First-principles data

## Mo2CaSrO8 (I-4, no. 82)
HSE06 hybrid DFT results
calculated bandgap energy: 5.07 eV

## ditungsten nitride (Pmmn, no. 59)
HSE06 hybrid DFT results
calculated bandgap energy: 0.00 eV

## TaNb3CN (Imm2)
r2SCAN meta-GGA results
calculated bandgap energy: 0.00 eV

## platinum monogermanide (P3m1, no. 156), with the lattice vectors of SnGe
HSE06 hybrid DFT results
calculated bandgap energy: 0.00 eV
experiment: unstrained PtGe (phase not stated): band gap 0 eV (a metal, no gap)

## InAsO4 (I41/a)
DFT-LDA results
calculated bandgap energy: 1.74 eV

## Cd5S2Te3 (I-4m2)
DFT (PBEsol) results
calculated bandgap energy: 0.51 eV

## cesium tribromide (P-1, no. 2)
GW (G0W0@PBE) results
calculated bandgap energy: 4.17 eV

## Ga2In3As5 (R3m, no. 160)
HSE06 hybrid DFT results
calculated bandgap energy: 0.41 eV

## barium orthogermanate (I4/mmm, no. 139)
MN15-L results
calculated bandgap energy: 3.28 eV

## Mg3HgO4 (R-3m)
DFT (PBEsol) results
calculated bandgap energy: 1.16 eV

## PdMgTe (F-43m, no. 216)
rVV10 results
calculated bandgap energy: 0.00 eV

## Ga2K2S2TeSe (Pm, no. 6)
HSE06 hybrid DFT results
calculated bandgap energy: 1.89 eV

## MoNa2OBr5 (I4mm, no. 107)
HSE06 hybrid DFT results
remark: not the ground state
calculated bandgap energy: 2.47 eV

## Pd2Ta (Immm, no. 71), (001) biaxial strain, ε = +2.4%
DFT (PBEsol) results
calculated bandgap energy: 0.00 eV

## L21 AlFeCo2, (001)-plane biaxial strain: -3%, cell clamped out of plane
HSE06 hybrid DFT results
calculated bandgap energy: 0.00 eV

## AlGaIn2As4 (I-4, no. 82), with the lattice vectors of In2GaAlP4
r2SCAN0 results
calculated bandgap energy: 2.79 eV

## AgBC4P2N2 (Cmm2)
DSH results
calculated bandgap energy: 5.83 eV

## TiMg (P4/nmm)
HISS results
calculated bandgap energy: 0.00 eV

## copper(I) tetracyanoborate (P-43m, no. 215), -4.5% [001] uniaxial strain, lateral dimensions fixed
HSE06 hybrid DFT results
calculated bandgap energy: 4.82 eV

## Sc3YO8 (Cm, no. 8)
r2SCAN0 results
calculated bandgap energy: 6.47 eV

## Mg2Cd5Te7 (R3m)
SCAN+rVV10 results
calculated bandgap energy: 1.25 eV

## CBrN (Pmmn, no. 59), at 4 GPa
r2SCAN+D3(BJ) results
calculated bandgap energy: 4.71 eV

## MnCuYGe2 (I-4m2, no. 119)
HISS results
calculated bandgap energy: 0.00 eV

## Zn3CaMgSe5 (Imm2, no. 44)
HSE06 hybrid DFT results
calculated bandgap energy: 2.60 eV

## CdAgCuGeS2Te2 (C2, no. 5), with the lattice vectors of CuAgCdSiS2Te2
HISS results
calculated bandgap energy: 1.17 eV

## Ga5AlSb4As2 (P3m1)
HSE12+SOC results
calculated bandgap energy: 0.00 eV

## CuIrSc2 (Fm-3m, no. 225)
revTPSS results
calculated bandgap energy: 0.00 eV

## silica (P6322, no. 182), uniaxial [0001] strain of +1.6%
HSE06 hybrid DFT results
calculated bandgap energy: 7.28 eV
experiment: unstrained SiO2 (phase not stated): band gap 8.6 eV (bulk)

## full-Heusler AlCo2Mn, (001) biaxial strain, ε = +1.6%
HSE06 hybrid DFT results
calculated bandgap energy: 0.00 eV

## AlIn2Y (P4/mmm, no. 123)
SCAN results
calculated bandgap energy: 0.00 eV

## MgNb2O6 (Amm2), on the lattice of MgV2O6
DFT (PBEsol) results
calculated bandgap energy: 3.03 eV
experiment: unstrained MgNb2O6 (Pbcn): optical gap 4.2 eV (single crystal, 15 K, optical absorption edge)

## gallium(III) telluride (P21/m, no. 11)
mTASK results
calculated bandgap energy: 0.59 eV
experiment: Ga2Te3 (F-43m): band gap 1.1 eV (298 K)